Computed values

Task: estimate the HISS result for BaScSe$_{2}$ in R$\bar{3}$m, No. 166 (remark: without LO-TO splitting).
Answer: top zone-centre optical mode 227 cm^-1

Q: What does HSE06 give for AgYSSe in R3m (remark: without LO-TO splitting)?
A: The top zone-centre optical mode is 242 cm^-1.

Q: What does r²SCAN give for MnNi$_{2}$Pt in P4/mmm, No. 123 (same cell size and shape as Ni$_{2}$PtPd) (remark: without LO-TO splitting)?
A: The top zone-centre optical mode is 248 cm^-1.

Q: What does r²SCAN+D3(BJ) give for N$_{2}$O$_{2}$S$_{3}$ in C2/c, No. 15 (remark: without LO-TO splitting)?
A: The top zone-centre optical mode is 1209 cm^-1.

Q: What does SevenNet-l3i5 (machine-learned potential) give for Al$_{3}$Co$_{4}$W in I4/mmm, No. 139 (remark: without LO-TO splitting)?
A: The top zone-centre optical mode is 282 cm^-1.

Task: estimate the MACE-MPA-0 (machine-learned potential) result for Cu$_{3}$Ni in Pm$\bar{3}$m, No. 221 (same cell size and shape as NiPt$_{3}$) (remark: without LO-TO splitting).
Answer: top zone-centre optical mode 131 cm^-1

Task: estimate the HISS result for CuTi$_{5}$ in Cmmm, No. 65 (remark: without LO-TO splitting).
Answer: top zone-centre optical mode 291 cm^-1

Task: estimate the PET-OMat-S (machine-learned potential) result for Co$_{3}$Fe$_{2}$Mn in P4/mmm, No. 123 (remark: without LO-TO splitting).
Answer: top zone-centre optical mode 283 cm^-1

Task: estimate the MACE-MPA-0+D3(BJ) (machine-learned potential) result for OPScZn in R$\bar{3}$m, No. 166 (remark: without LO-TO splitting).
Answer: top zone-centre optical mode 480 cm^-1

Q: What does HSE06 give for L12-ordered Fe$_{3}$Pt (remark: doubtful: the run may have ended in a false, metastable or unconverged electronic or spin state; without LO-TO splitting)?
A: The top zone-centre optical mode is 242 cm^-1.

Task: estimate the SevenNet-l3i5 (machine-learned potential) result for GaNSr$_{2}$Ti in P4/mmm, No. 123 (remark: without LO-TO splitting).
Answer: top zone-centre optical mode 208 cm^-1

Q: What does PBEsol give for As$_{2}$CsMg$_{4}$P in P4/mmm, No. 123 (P = 4.5 GPa) (remark: without LO-TO splitting)?
A: The top zone-centre optical mode is 339 cm^-1.

Task: estimate the PET-OMAD-S+D3(BJ) (machine-learned potential) result for NaPt$_{2}$S$_{3}$ in R$\bar{3}$m, No. 166 (remark: without LO-TO splitting).
Answer: top zone-centre optical mode 358 cm^-1

Q: What does BEEF-vdW give for CaCdGa$_{3}$ in I$\bar{4}$m2, No. 119 (remark: without LO-TO splitting)?
A: The top zone-centre optical mode is 228 cm^-1.

Q: What does PBEsol give for AlK$_{3}$P$_{2}$ in Ibam, No. 72 (+1.6% equibiaxial strain in (001)) (remark: without LO-TO splitting)?
A: The top zone-centre optical mode is 368 cm^-1.

Q: What does PBEsol give for NbO$_{4}$Y in P2/c, No. 13 (under uniaxial strain of +2.4% in the [100] direction) (remark: without LO-TO splitting)?
A: The top zone-centre optical mode is 782 cm^-1.
Measurements on unstrained NbO4Y (M fergusonite (monoclinic), C2/c) find a highest zone-centre phonon of 832 cm⁻¹ (Raman-active modes only, Raman spectroscopy).

Q: What does r²SCAN give for In$_{4}$Te$_{3}$ in R$\bar{3}$m, No. 166 (same cell size and shape as Bi$_{4}$Te$_{3}$) (remark: without LO-TO splitting)?
A: The top zone-centre optical mode is 116 cm^-1.

Task: estimate the r²SCAN result for L12 MnNi$_{3}$ (under uniaxial strain of +1% in the [110] direction) (remark: without LO-TO splitting).
Answer: top zone-centre optical mode 298 cm^-1

Task: estimate the MACE-MPA-0 (machine-learned potential) result for LiBeP in P63/mmc (remark: without LO-TO splitting).
Answer: top zone-centre optical mode 532 cm^-1

Task: estimate the PBEsol result for AuAsTe4 in C2/m (at 3 GPa) (remark: without LO-TO splitting).
Answer: top zone-centre optical mode 169 cm^-1

Task: estimate the LDA result for orthorhombic GeS in Pnma, No. 62 (under uniaxial strain of +1.6% in the [001] direction) (remark: doubtful: it relaxed to a cell whose proportions differ from the given one's by over 8%; without LO-TO splitting).
Answer: top zone-centre optical mode 317 cm^-1

Q: What does rVV10 give for Bi3SbSe2Te4 in R3m (+1.5% uniaxial strain along [1-100], other dimensions held) (remark: without LO-TO splitting)?
A: The top zone-centre optical mode is 156 cm^-1.

Task: estimate the r²SCAN+D3(BJ) result for GeMgO$_{3}$ in P2$_{1}$/m, No. 11 (remark: without LO-TO splitting).
Answer: top zone-centre optical mode 880 cm^-1
In experiments on GeMgO3 (R-3), the highest zone-centre phonon is 719 cm⁻¹ (powder, 293 K, Raman spectroscopy).

Task: estimate the MACE-MPA-0 (machine-learned potential) result for Mo$_{3}$V$_{2}$ in R$\bar{3}$m, No. 166 (remark: without LO-TO splitting).
Answer: top zone-centre optical mode 259 cm^-1